Rh3Te4 (space group C2/m) by SevenNet-0 (machine-learned potential) → atomic volume 23 A^3/atom
Ga₂PAs (space group Pm), S-for-As substitution (S_As) (site 1 of 3), 1 in 6 by r2SCAN meta-GGA (remark: doubtful) → substitution energy E_sub 0.5 eV
Ti3W3C5 (space group Cm), neutral C vacancy (site 2 of 3), 33-atom cell by DFT-LDA → N(E) within ~0.4 eV of EF 0.371 states/eV per atom
body-centered cubic titanium by DFT-LDA → atomic volume 16 A^3/atom [observed: volume = 17.68 Å³/atom (298 K, diffraction)]
InGaS2 (space group Pmn21), (100) surface, 5.7 Å film by rev-vdW-DF2 → theoretical band gap 0.8 eV
titanium monosilicide (space group Cmmm) by DFT (PBE) → N(E) within ~0.2 eV of EF 0.542 states/eV per atom
yttrium scandium nitride (YSc₂N₃) (space group P-3m1) by PET-OMat-S (machine-learned potential) (remark: without LO-TO splitting) → highest optical phonon frequency at Γ 606 1/cm
zirconium niobium tungsten nitride (Zr₃NbW₂N₆) (space group Cm) by r2SCAN meta-GGA → mean W–neighbor distance (6 nearest neighbors) 2.285 Å